Computed values

Q: What does revPBE give for Co5Cu3 [#42] (biaxially strained by -1.5% in the (010) plane)?
A: The density of states within about 0.2 eV of the Fermi level is 0.902 states/eV per atom, the spin polarisation near the Fermi level is -65.19 % and the largest spin moment on one atom is 1.645 μB.

Task: estimate the PBE result for Ge4SeS3 [#160].
Answer: volume 21.7 Å³ per atom

Q: What does PBE+D3(BJ) give for AuMg3 [#194] (constrained to the AuHg3 lattice) (remark: doubtful)?
A: The density of states within about 0.2 eV of the Fermi level is 0.402 states/eV per atom.

Task: estimate the PBEsol result for Sn2Pt2S7Se [#8].
Answer: hole mass (harmonic mean over directions) 0.668 m_e

Q: What does PBE give for GaAlP2 [#160]?
A: The volume is 21.2 Å³ per atom.

Task: estimate the PBE result for CaF2-type PtIn2.
Answer: volume 22.6 Å³ per atom
When it is measured, the volume is 21.48 Å³/atom (diffraction).

Task: estimate the PBEsol result for 6H-SiC [#186] (initial symmetry P63mc, configuration 2).
Answer: density 3.204 g/cm³, mean distance to the nearest neighbour 1.889 Å, lattice constant a 3.084 Å, lattice constant c 15.13 Å and shortest distance from Si to another atom 1.888 Å
Measurements on it find a density of 3210 kg/m³ (6H, 300 K) and a = 3.081, c = 15.117 Å (α).

Q: What does CHGNet 0.3.0 (machine-learned potential) give for A-type Y2O3 (biaxially strained by -1% in the (10-10) plane)?
A: The volume is 13.8 Å³ per atom.
In experiments on unstrained Y2O3 (Ia-3), the volume is 14.87 Å³/atom (diffraction).

Q: What does PBE+U give for Na4V2O7 [C2/m]?
A: The net moment is 0.00 μB per atom.

Task: estimate the GW (G0W0@PBE) result for B1 PbTe.
Answer: calculated smallest direct gap 1.072 eV
Experimentally, it has a smallest direct gap of 0.32 eV (rocksalt, 300 K, direct).

Q: What does r2SCAN+rVV10 give for rhombohedral graphite (C) [R-3m] (+1.5% biaxial strain in the (0001) plane) (remark: without LO-TO splitting)?
A: The top optical phonon is 1503 cm⁻¹.
Experimentally, unstrained C (diamond, Fd-3m) has a highest zone-centre phonon of 1331 cm⁻¹ (Raman).

Q: What does GW (G0W0@LDA) give for ZnSiN2 [#156] (+1% uniaxial strain parallel to [0001])?
A: The calculated smallest direct gap is 1.981 eV.

Task: estimate the LDA result for HfZrO4 [#65].
Answer: lowest optical phonon at the zone centre (negative if imaginary) 110.6 cm⁻¹, mean electronic relative permittivity 4.951 and long-wavelength refractive index (mean over directions) 2.225

Q: What does r2SCAN give for K2ZrMoO6 [P4/mmm]?
A: The volume is 13.3 Å³ per atom.

Q: What does Vashishta (force field) give for alpha-quartz SiO2 [#154] (biaxially strained by +2.4% in the (0001) plane)?
A: The volume is 13.0 Å³ per atom.
Measurements on unstrained SiO2 (P3121) find a volume of 12.56 Å³/atom (diffraction).

Task: estimate the HSE06@PBE result for SnGe3Se8 [#81].
Answer: calculated smallest direct gap 2.200 eV

Q: What does PBEsol give for HfAu2 [#139]?
A: The density of states within about 0.2 eV of the Fermi level is 0.478 states/eV per atom and the mean Fermi velocity is 3.096 10⁵ m/s.

Task: estimate the MACE-MPA-0 (machine-learned potential) result for C40 VSi2.
Answer: shear modulus (Hill average) 148.8 GPa, Young's modulus (Hill average) 365.7 GPa, elastic constant C11 424.9 GPa, elastic constant C12 97.03 GPa, elastic constant C13 129.3 GPa and elastic constant C33 467.5 GPa
In the lab, it shows a shear modulus of 147.9 GPa (single crystal, Hill average of measured single-crystal elastic constants), a Young's modulus of 342.6 GPa (single crystal, Hill average of measured single-crystal elastic constants), a C11 of 357.8 GPa (experimental value quoted from Chu et al. 1996), a C12 of 50.6 GPa (experimental value quoted from Chu et al. 1996), a C13 of 68.1 GPa (experimental value quoted from Chu et al. 1996) and a C33 of 422.3 GPa (experimental value quoted from Chu et al. 1996).

Q: What does PW91 give for RuNb2WC4 [#25]?
A: The density of states within about 0.2 eV of the Fermi level is 0.412 states/eV per atom.

Task: estimate the GFN1-xTB (tight binding) result for AlB7N8 [Imm2] (remark: doubtful: it relaxed to a cell whose proportions differ from the given one's by over 8%).
Answer: volume 10.8 Å³ per atom

Task: estimate the r2SCAN result for IrRhAl2 [#123] (biaxially strained by +1% in the (001) plane).
Answer: strain normal to the (001) plane -0.787 %

Task: estimate the PBE result for cubic perovskite LaAlO3.
Answer: energy of formation -3.27 eV per atom
Experiment gives La2Al2O6 (R-3c) a formation enthalpy of -3588 kJ/mol (298 K).

Q: What does PBE give for antiperovskite Mn3GaC [#221]?
A: The density of states within about 0.2 eV of the Fermi level is 0.786 states/eV per atom, the spin polarisation near the Fermi level is -39.97 %, the largest spin moment on one atom is 1.417 μB, the Drude plasma energy (mean over directions) is 3.389 eV and the resistivity times mean free path, ρλ (mean over directions) is 11.62 10⁻¹⁶ Ω m².
When Mn3GaC (Pm-3m) is measured, the ordered moment is 1.8 μB (for Mn, neutron diffraction).

Task: estimate the r2SCAN result for Ca2HfMnBi4 [#115].
Answer: density of states within about 0.2 eV of the Fermi level 0.384 states/eV per atom, spin polarisation near the Fermi level -58.75 % and largest spin moment on one atom 3.822 μB

Task: estimate the WC result for HfTi2TaSi8 [#6] (external pressure of 8 GPa).
Answer: calculated band gap 0.00 eV

Task: estimate the SevenNet-0 (machine-learned potential) result for Cd3F2Br4 [#139] (biaxially strained by +0.8% in the (001) plane).
Answer: volume 31.8 Å³ per atom

Q: What does PBE give for Be2YNbSi2 [#164] (biaxially strained by +1% in the (0001) plane)?
A: The density of states within about 0.2 eV of the Fermi level is 0.209 states/eV per atom.

Task: estimate the PBE result for TeO3 [R-3c] (at 15 GPa) (remark: without LO-TO splitting).
Answer: top optical phonon 829 cm⁻¹

Task: estimate the HSE06 result for InAlPSb [Pmm2] (on the lattice of GaAlPSb).
Answer: calculated smallest direct gap 1.161 eV

Q: What does PBEsol give for CoPt2Ni3Si6 [#99] (biaxially strained by -0.5% in the (001) plane)?
A: The density of states within about 0.4 eV of the Fermi level is 0.294 states/eV per atom, the energy relative to the unstrained cell is 0.630 meV/atom and the mean in-plane stress, positive in tension is -1.609 GPa.

Task: estimate the PBEsol result for GaAl4Sb5 [Imm2] (+2% uniaxial strain along [010]).
Answer: lattice constant a 4.357 Å, lattice constant b 22.21 Å, lattice constant c 6.091 Å, density 4.432 g/cm³, mean distance to the nearest neighbour 2.667 Å and shortest distance from Al to its first shell of neighbours 2.670 Å

Q: What does PBE give for rutile VO2 [#136] (initialized in the P21/c phase)?
A: The density of states within about 0.4 eV of the Fermi level is 0.544 states/eV per atom, the spin polarisation near the Fermi level is 85.24 %, the largest spin moment on one atom is 0.839 μB and the energy relative to the I4/mmm structure is 13.28 meV/atom.